{"formula": "Al₂BiLaO₆", "sg": "P3̄m1, #164", "xc": "HSE06@PBE", "computed VBM–CBM gap [eV]": 3.29}
{"formula": "Mg₅LiO₃F₅", "sg": "R3m, #160", "xc": "DFT (PBEsol)", "D_calc [g/cc]": 2.909, "average nearest-neighbor distance ⟨dNN⟩ [angstrom]": 1.988, "cell length a [angstrom]": 6.069, "lattice parameter c [angstrom]": 14.57, "average distance from the Mg site to its first coordination shell [angstrom]": 2.039}
{"formula": "D022 Ni₃V", "sg": "I4/mmm, #139", "case": "under an applied pressure of 6 GPa", "xc": "DFT (PBE)", "density of states N(E) averaged over approximately EF ± 0.2 eV [states/eV per atom]": 0.650, "Fermi-surface average of vF [10⁵ m/s]": 2.782}
{"formula": "GdOs2C2", "sg": "Fddd", "xc": "PBE+U", "E_form [eV/atom]": 0.08}
{"formula": "SnO₂", "sg": "P6₂22, #180", "xc": "RPBE+D3", "E_form [eV/atom]": -1.18, "experiment": "SnO2 (tetragonal, P42/mnm): formation enthalpy = -577.63 kJ/mol (298 K)"}
{"formula": "PbK₂Br₆", "sg": "P4/mnc, #128", "xc": "DFT (r2SCAN)", "average electron effective mass [m0]": 0.43}
{"formula": "Ga₂InN₃", "sg": "Cmc2₁, #36", "xc": "DFT (PBEsol)", "cell length a [angstrom]": 3.280, "b lattice parameter [angstrom]": 17.18, "lattice parameter c [angstrom]": 5.364, "D_calc [g/cc]": 6.510, "average nearest-neighbor distance ⟨dNN⟩ [angstrom]": 1.975, "shortest Ga–neighbor distance in the first coordination shell [angstrom]": 1.931}
{"formula": "RhTbSi₃", "sg": "I4mm, #107", "case": "+1.5% (001) biaxial strain, out-of-plane dimension fixed", "xc": "CHGNet 0.3.0 (machine-learned potential)", "strain energy [meV per atom]": 5.874, "⟨σ∥⟩ (tension positive) [GPa]": 3.512}
{"formula": "ScGa2AlO6", "sg": "R3", "xc": "DFT (PBEsol)", "G_VRH [GPa]": 93.95, "Hill-averaged Young's modulus [GPa]": 244.9, "C11 [GPa]": 370.2, "C12 [GPa]": 173.2, "C13 [GPa]": 121.7}
{"formula": "SnZnCu₂S₄", "sg": "I4̄, #82", "case": "under uniaxial strain of +0.8% in the [001] direction", "xc": "DFT (PBE)", "remark": "doubtful: the gap is so narrow that the bands may be crossed or inverted", "computed Eg^dir [eV]": 0.089}
{"formula": "Mo₃TiS₈", "sg": "P6̄m2, #187", "xc": "PBE+D3(BJ)", "density of states N(E) averaged over approximately EF ± 0.4 eV [states/eV per atom]": 0.132}
{"formula": "SnSSe", "case": "atomically thin sheet, in the unit cell of PtSSe", "xc": "DFT (PBE)", "IP [eV]": 5.81}
{"formula": "HfZn2Ge", "sg": "P4/mmm", "xc": "DFT-LDA", "cell volume per atom [Å³/atom]": 15.4}
{"formula": "Pb₄SSe₃", "sg": "Imma, #74", "xc": "DFT (PBEsol)", "D_calc [g/cc]": 8.244, "average nearest-neighbor distance ⟨dNN⟩ [angstrom]": 2.990, "cell length a [angstrom]": 6.047, "b lattice parameter [angstrom]": 6.047, "lattice parameter c [angstrom]": 24.19}
{"formula": "Mo₃WSe₈", "sg": "Pmm2, #25", "case": "+2.25% [100] uniaxial strain, lateral dimensions fixed", "xc": "rev-vdW-DF2", "computed Eg^dir [eV]": 1.166}
{"formula": "Mg2ZnO3", "sg": "P-3m1", "case": "+3% biaxial strain in the (0001) plane", "xc": "DFT-LDA", "strain energy [meV per atom]": 19.04, "⟨σ∥⟩ (tension positive) [GPa]": 10.70}
{"formula": "Mo₂SSe₃", "sg": "Pmn2₁, #31", "case": "-1.6% isotropic strain within the (001) plane", "xc": "hybrid DFT (HSE06)", "computed Eg^dir [eV]": 1.657}
{"formula": "Y2AlBN4", "sg": "Cm", "case": "at 5 GPa", "xc": "DFT (PBE)", "average electron effective mass [m0]": 0.39}
{"formula": "ZrO₂", "sg": "Pca2₁, #29", "case": "+1% isotropic strain within the (100) plane", "xc": "PET-OMat-S (machine-learned potential)", "cell volume per atom [Å³/atom]": 11.8, "experiment": "unstrained ZrO2 (Pca21): volume = 11.28 Å³/atom (diffraction)"}
{"formula": "AlSc₅N₆", "sg": "P2/m, #10", "xc": "TPSS", "remark": "doubtful: the gap is so narrow that the bands may be crossed or inverted", "computed Eg^dir [eV]": 0.136}
{"formula": "WSSe", "case": "atomically thin sheet, uniaxially strained by +4% along a shortest lattice vector, transverse dimensions unchanged", "xc": "DFT (PBEsol)", "strain energy [meV per atom]": 18.07, "uniaxial stress as force per unit width (positive for tension) [N/m]": 4.846}
{"formula": "CsNaGeCl₆", "sg": "F4̄3m, #216", "case": "+0.8% isotropic strain within the (110) plane", "xc": "HSE06@PBE", "computed VBM–CBM gap [eV]": 2.79}
{"formula": "ZnCa₃O₄", "sg": "Pm3̄m, #221", "xc": "MACE-MPA-0 (machine-learned potential)", "cell volume per atom [Å³/atom]": 13.2}
{"formula": "NaAg4Sb2", "sg": "R-3m", "xc": "vdW-DF-C09", "density of states N(E) averaged over approximately EF ± 0.2 eV [states/eV per atom]": 0.302}
{"formula": "Al₂AgTi", "sg": "P4/mmm, #123", "xc": "EAM (force field)", "remark": "doubtful: it relaxed to a cell whose proportions differ from the given one's by over 8%; without LO-TO splitting", "highest optical phonon frequency at Γ [cm⁻¹]": 273}
{"formula": "scheelite-type NaO₄I", "sg": "I4₁/a, #88", "case": "-1.5% isotropic strain within the (001) plane", "xc": "DFT (PBE)", "lowest optical phonon frequency at Γ (imaginary shown as negative) [cm⁻¹]": 78.84, "⟨ε∞⟩": 3.154, "static refractive index n(0) averaged over directions": 1.776, "experiment": "unstrained NaO4I (I41/a): refractive index = 1.743 (powder, at 589 nm, along c, grain immersion in white light)"}
{"formula": "Ti₂CaBaO₆", "sg": "Amm2, #38", "xc": "PET-MAD-S 1.6 (machine-learned potential)", "cell volume per atom [Å³/atom]": 12.2}
{"formula": "GeO2", "sg": "P6322", "xc": "HSE06@PBE", "computed Eg^dir [eV]": 5.285, "experiment": "GeO2 (rutile, P42/mnm): band gap = 4.68 eV"}
{"formula": "SnSiC₂", "sg": "P3m1, #156", "xc": "PBEsol0", "computed VBM–CBM gap [eV]": 3.43}
{"formula": "GeSc₂Se₂Te₂", "sg": "Imm2, #44", "case": "-3% isotropic strain within the (001) plane", "xc": "PET-MAD-S 1.6+D3(BJ) (machine-learned potential)", "cell volume per atom [Å³/atom]": 25.1}
{"formula": "SbB₂N₃", "sg": "P6₃/mcm, #193", "xc": "hybrid DFT (HSE06)", "computed Eg^dir [eV]": 1.365}
{"formula": "V₄Li₃NaO₁₂", "sg": "C2, #5", "xc": "PBE+U", "E_form [eV/atom]": -2.42}